Calculated properties

(0 0 1) KBaPt2 surface (space group Pmmn, orthorhombic) by DFT (PBE) -> vacuum work function 1.62 eV
Ca3SbAs (space group Pnma, orthorhombic) by HSE06 hybrid DFT -> computed lowest direct bandgap 1.27 eV
(1 3 0) Mg2AlTeI5 surface (space group Cm, monoclinic) by r2SCAN+rVV10 -> surface energy γ 0.17 J/m2
LuTaO4 (lutetium tantalate) (space group I4_1/a, tetragonal) by r2SCAN meta-GGA -> theoretical density 9.80 g/cm³, formation energy ΔE_cp relative to the most competing phases 14 meV per atom, E_coh 7.45 eV per atom [expt.: LuTaO4 (phase not stated): density 9.75 g/cm³]
YTe5 (space group Fmm2, orthorhombic), non-spin-polarized by r2SCAN+rVV10 -> volume per atom 36.6 Å^3/atom
10^19.55 cm⁻³ Ga-doped germanium grown at a temperature of 900 °C by VASP (PBEsol) (remark: an upper limit) -> log10 of the compensating charge density in cm⁻³ 12
Dy6Ni16Ga7 (space group Fm-3m) by r2SCAN meta-GGA (remark: 4f moments left out) -> maximum atomic magnetic moment μ_max 0.14 μB, saturation magnetisation μ_0M_s 0.05 T, magnitude of the spin polarization at the Fermi level 5 %, magnetic energy difference ΔE = E_other − E_FM (lowest-energy other order) 6 meV per magnetic atom
LaRe4Al8 (space group I4/mmm, tetragonal) by DFT (PBE) -> magnetic moment 0.00 μB per atom
CuSe (copper(II) selenide) (space group R-3m, rhombohedral) by r2SCAN meta-GGA -> volume per atom 20.5 Å^3/atom [expt.: CuSe (P63/mmc): volume 19.31 Å³/atom (diffraction)]
LiMgPd (space group Cmmm), (110) surface by r2SCAN meta-GGA (remark: perhaps lowered by a distortion) -> surface energy γ 0.79 J/m2
TiRu2Si2 (space group I4/mmm, tetragonal) by r2SCAN meta-GGA (remark: the magnetic order is undecided) -> maximum atomic magnetic moment μ_max 0.68 μB, saturation magnetisation μ_0M_s 0.12 T, magnitude of the spin polarization at the Fermi level 14 %, magnetic energy difference ΔE = E_other − E_FM (lowest-energy other order) 3 meV per magnetic atom
neutral VV center in 3C-SiC with a back Sn atom under (−2, −2, −2)% strain by VASP (PBE) -> D 1789 MHz, rhombic fine-structure parameter E 73.4 MHz
InAs on +1.75%-strained Ga2In2PAs3 (cation first) by DFT (PBEsol) -> magnitude of the barrier strain 2.72 %
Ga3InAs2Sb2 on −1.2%-strained Ga3InAs4 (cation first) by our DFT code (PBE) (remark: positive if it keeps its carrier in the second material) -> valence band offset -0.547 eV, ΔE_CB -0.0776 eV
Cs3(HF2)2I (space group Amm2), no spin by r2SCAN+rVV10 -> formation enthalpy -2.30 eV per atom
zinc-doped GaSb with a dopant concentration of 10^19.82 cm⁻³, grown at 450 °C and anion share 0.5 by VASP (PBEsol) -> decimal logarithm of the hole number density per cubic centimetre 19.82, log10 of the compensating charge density in cm⁻³ 13.14, chemical potential excess over saturation -0.376 eV
RbTmO2 (space group R-3m, rhombohedral) by HSE06 hybrid DFT (remark: 4f levels left out) -> computed band gap 5.15 eV
LiSbO2 (space group C2/c, monoclinic) by optB86b-vdW -> magnetic moment 0.00 μB per atom
(1 1 0) MgPt2In surface (space group Fm-3m, cubic) by PET-MAD, on a structure that it relaxed and DFT didn't -> MLIP adsorption energy E_ads of C at the MLIP-relaxed geometry 2.71 eV, MLIP adsorption energy of CH3 (MLIP-relaxed structure) 0.75 eV, ΔE_ads(C) − ΔE_ads(CH3) (MLIP energies, MLIP-relaxed geometry) 1.97 eV
Cs6Al4O9 (space group R-3m, rhombohedral) by r2SCAN meta-GGA -> magnetic moment 0.00 μB per atom
CuAlO2 doped to 10^19.3 cm⁻³ with magnesium, grown at 500 °C in 10^−1 bar of hydrogen with anion and copper shares of 0.62 and 1 respectively, and subsequently annealed at 410 °C by HSE06 defect energies in mass-action equilibrium (remark: hydrogen from H2 or its compound with the anion, whichever gives it the lower chemical potential; an upper limit) -> log10 of the compensating charge density in cm⁻³ 12
(0 0 1) Ti2Ta surface (space group I4/mmm, tetragonal) by DFT (PBE) -> surface energy γ 1.53 J/m2
arsenic-doped ZnTe with a dopant concentration of 10^17.1 cm⁻³, grown at 700 °C and anion share 0.5 by HSE (33% exact exchange) defect energies in mass action (remark: an upper limit) -> log10 of the compensating charge density in cm⁻³ 12
W Σ5(210) GB + B + H by our DFT code (PBE) -> grain boundary energy -1.26 J/m2, grain boundary embrittling potency -0.152 eV per solute, excess volume per GB area ΔV/A 0.558 Å